CaInTe2 in P4/mmm was studied in r2SCAN+rVV10, where its plasma frequency equals 4.28 eV, its rms electron group velocity at E_F equals 8.82 ×10⁵ m/s, its resistivity–mean free path product (ρλ) equals 24.6 ×10⁻¹⁶ Ω m², its ħω_p,min equals 3.49 eV, its ω_p,max equals 4.62 eV and its ρλ along the most favorable axis equals 22.9 ×10⁻¹⁶ Ω m².

Within r2SCAN + spin-orbit coupling, AsBrF3Fr in C2/m is found to have a VB spin splitting of 0.00 meV, a linear-in-k valence-band spin-splitting parameter of 0.00 eV Å, a spin splitting of the conduction band of 0.00 meV and a spin-splitting parameter α of the conduction band of 0.00 eV Å.

Within r²SCAN, Sc5Si2Sn2 in Cmce is found to have a DOS(E_F) of 0.35 per eV per atom.

Within r²SCAN, Sc11Ni4Zn9 in Cmmm is found to have an E_f of -0.4 eV atom⁻¹.

Within r2SCAN+rVV10 shifted to the HSE06 gap, Br6CsHg2Na in R-3 is found to have a direct-transition absorption onset at α = 1 × 10⁴ cm⁻¹ of 3.76 eV, a calculated energy difference ΔE (absorption onset minus band gap) of 0.49 eV, a direct-transition absorption onset at α = 10 × 10⁴ cm⁻¹ of 4.04 eV, an optical absorption coefficient for vertical transitions at a wavelength of 589 nm of 0.00 per μm and a theoretical maximum power conversion efficiency of a 0.5 μm thick solar cell from direct absorption of 0.7 %.

Within r2SCAN shifted to the HSE06 gap, F4InLi in Pbcn is found to have a refractive index at 589 nm for light polarized along a of 1.49, a refractive index n_b at 589 nm of 1.50 and a real part of the refractive index for E ∥ c at 589 nm of 1.49.

AsCoO4Rb in R-3 was studied in HSE, where its magnitude of the largest Co magnetic moment within atomic spheres equals 2.64 Bohr magnetons.

Ba4HgI5 in Immm was studied in r2SCAN+rVV10, where its Hg-site μ_spin magnitude (incl. SOC) equals 0.41 Bohr magnetons.

YMn4Fe8 in I4/mmm was studied in r²SCAN, where its average Y Bader charge equals 1.70 e, its average Mn Bader charge equals -0.06 e and its average Fe Bader charge equals -0.18 e.

Within HSE, ScNbO4 in I41/a is found to have a calculated bandgap energy of 5.0 eV. As measured, ScNbO4 (monoclinic wolframite-type, P2/c) has a band gap of 4.8 eV (powder, UV-vis diffuse reflectance).

Cr2O6Pd in Pnnm was studied in r2SCAN+U, where its G-modulus equals 87.4 GPa, its tensile modulus equals 224 GPa, its Poisson's ratio ν equals 0.28, its mass per unit volume equals 5.50 g/cm³, its bulk modulus equals 158 GPa and its universal elastic anisotropy (A_U) equals 0.88.

Within r2SCAN+rVV10, S8Sb5Tl in Pc is found to have an energy above the ground-state hull of 0.0 meV atom⁻¹, an E_coh of 3.27 eV atom⁻¹, a mass per unit volume of 4.94 g/cm³ and an E_form (SOC) of -0.330 eV atom⁻¹. Experimentally, S8Sb5Tl (Pc) has a density of 5.07 g/cm³ (directly measured density).

Within r²SCAN, Ba3Cu2Sn4 in C2/m is found to have an ε_2 at 0.5 eV excluding the intraband (Drude) term of 31, an ε_2 at 0.75 eV excluding the intraband (Drude) term of 20, an ε_2 at 1 eV excluding the intraband (Drude) term of 13, an ε_2 at 1.25 eV excluding the intraband (Drude) term of 16, an ε_2 at 1.5 eV excluding the intraband (Drude) term of 14 and an ε_2 at 2 eV excluding the intraband (Drude) term of 9.9.

Within r²SCAN, Ge2IrPd3 in Ibam is found to have a color coordinate L* of 78, a CIELAB a* of 2, a b* of 3 and a C* of 4.

Within r2SCAN+U, orthorhombic YMnO3 in Pnma is found to have an elastic modulus c44 of 82.5 GPa, an elastic modulus c55 of 80.0 GPa and an elastic modulus c66 of 100 GPa.

Ba3O9Ti4 in C2 was studied in r2SCAN+U, where its energy above the ground-state hull equals 57 meV atom⁻¹ and its mass per unit volume equals 5.73 g/cm³.